DFT (PBEsol) gives TiAl3-type TlPd3 a volume of 16 Å3/atom. Experiment gives TlPd3 (I4/mmm) a volume of 16.11 Å³/atom (diffraction).